DFT results

According to DFT (r2SCAN), Hf2WN3 in No. 71 has an electronic density of states near the Fermi level (within about 0.2 eV) of 0.307 states/eV per atom.

According to DFT (LDA), KLiF2 in No. 12 (remark: doubtful: it includes the strain energy of another functional's geometry) has an E_f of -2.92 eV atom⁻¹.

At the r2SCAN+D4 level, Hg4S3Te in No. 31 shows an E_f of -0.23 eV atom⁻¹.

At the PET-MAD-S 1.6+D3(BJ) (machine-learned potential) level, Ag2SnGeBr6 in No. 146 (-4.5% [0001] uniaxial strain, lateral dimensions fixed) shows a softest optical mode frequency at q = 0 (negative if unstable) of 17.13 cm-1.

At the DFT (r2SCAN) level, Ba4PIBr4 in No. 8 (remark: doubtful: the cell and its end members may not have kept one structure) shows an alloy formation enthalpy from the C2/m parent compounds Ba4PI5 and Ba4PBr5 of 5.222 meV per atom.

At the DFT-PBEsol level, La2IrAg in No. 160 shows an E_f of -0.41 eV atom⁻¹.

According to DFT-PBEsol, B1 CaTe (-3.6% isotropic strain within the (001) plane) has an energy difference ΔE with respect to the unstrained lattice of 30.51 meV per atom and a half-trace of the in-plane stress tensor (compression negative) of -4.721 GPa.

At the DFT-PBEsol level, AgBiOSe in No. 129 (+3% isotropic strain within the (110) plane) shows an energy difference ΔE with respect to the unstrained lattice of 14.49 meV per atom and a half-trace of the in-plane stress tensor (compression negative) of 3.962 GPa.

At the r2SCAN+D4 level, BeZnSe2 in No. 122 shows an E_f of -0.89 eV atom⁻¹.

According to DFT-PBEsol, K2SnPbF6 in Pm (remark: doubtful) has a me* of 0.88 m₀.

According to DFT-PBEsol, BaSr2Y in No. 123 (remark: doubtful) has a phonon-limited in-plane resistivity ρab at 300 K of 89.16 μΩ cm, a 300 K lattice-scattering resistivity along c of 161.0 μΩ cm, an electron-phonon coupling constant λ of 0.370 and an electronic mean free path ℓ at 300 K of 4.594 nm.

At the PET-MAD-S 1.6 (machine-learned potential) level, W3TaN4 in No. 6 shows an atomic volume of 12.1 Å³ per atom.

According to MACE-MPA-0 (machine-learned potential), BaIr2Cu in No. 160 has a stiffness matrix element C44 of 8.78 GPa and a VRH Poisson's ratio of 0.339.

According to optB88-vdW, rhombohedral V2O3 has a total magnetic moment per atom of 0.76 Bohr magnetons per atom.

According to hybrid DFT (HSE06), Sn2Si3 in No. 44 has an atomic volume of 25.5 Å³ per atom.

At the DFT (r2SCAN) level, GaIn4As3Sb2 in R3m shows an atomic volume of 29.9 Å³ per atom.

According to DFT-PBEsol, RbLi2AsBr6 in No. 148 has a static dielectric constant of 10.0.

Experimentally, Ni3Sn (Fm-3m) has a volume of 13.37 Å³/atom (diffraction). According to DFT (r2SCAN), Ni3Sn in No. 139 has an atomic volume of 12.6 Å³ per atom.

At the DFT (LDA) level, As2S2Se in No. 166 shows a softest optical mode frequency at q = 0 (negative if unstable) of 48.29 cm-1.

At the PET-OMAD-S (machine-learned potential) level, Rb2LuGaBr3Cl3 in No. 1 shows a highest phonon frequency at q = 0 for the cell used in the calculation of 235.5 cm-1.

According to DFT-PBEsol, Hf3Co2In3 in No. 189 has an atomic volume of 18.0 Å³ per atom.

At the DFT-PBEsol level, Zn2Si2SbAs3 in No. 5 shows an atomic volume of 22.6 Å³ per atom.

According to HSE12, MgMnPt2 in No. 47 (pressure: 3 GPa) has an electronic density of states near the Fermi level (within about 0.4 eV) of 0.190 states/eV per atom and a maximum local spin moment of 4.467 μB.

At the DFT (r2SCAN) level, LaAuZnGa2 in No. 119 shows an E_f of -0.67 eV atom⁻¹.

According to WC, TaAg2Ga3 in No. 99 (remark: doubtful) has an electronic density of states near the Fermi level (within about 0.2 eV) of 0.432 states/eV per atom.

At the DFT-PBEsol level, fluorite-type CoSi2 in Fm-3m (+1% biaxial strain in the (001) plane) shows a product of resistivity and electron mean free path in the ab plane of 9.102 10⁻¹⁶ Ω m², a (ρλ)_c of 9.607 10⁻¹⁶ Ω m², an energy difference ΔE with respect to the unstrained lattice of 1.829 meV per atom and a half-trace of the in-plane stress tensor (compression negative) of 2.328 GPa.

According to hybrid DFT (HSE06), NiCoS2 in No. 115 (uniaxial strain ε = +1% along [100]) has a total magnetic moment per atom of 0.25 Bohr magnetons per atom.

In experiments on CdGa2Se4 (I-4), the band gap is 2.47 eV (powder, 295 K, diffuse reflectance). According to DD-r2SCANH, CdGa2Se4 in No. 111 has a calculated bandgap of 2.28 eV.

At the DFT (r2SCAN) level, GeS2 in No. 136 shows a highest phonon frequency at q = 0 for the cell used in the calculation of 397.1 cm-1.

According to SevenNet-0 (machine-learned potential), GaGeO3 in No. 162 has a stiffness matrix element C44 of 21.46 GPa, a VRH Poisson's ratio of 0.332, a longitudinal wave speed cL in a polycrystal of 5.737 km s⁻¹, an isotropic aggregate VS of 2.875 km s⁻¹ and a Debye temperature from elastic wave velocities of 407.3 K.

In experiments on unstrained PbTe (cubic, Fm-3m), the electronic permittivity is 33.4 (300 K). In experiments on unstrained PbTe (rock salt, Fm-3m), the refractive index is 5.7 (300 K). According to SG4, rock-salt PbTe in Fm-3m (+2.4% uniaxial strain along [111]) (remark: doubtful) has a one-third of the trace of the high-frequency dielectric tensor of 30.24 and a n_avg (long-wavelength limit, mean over directions) of 5.499.

At the RPA@r2SCAN level, CaAgP in No. 216 shows an E_f of -0.51 eV atom⁻¹.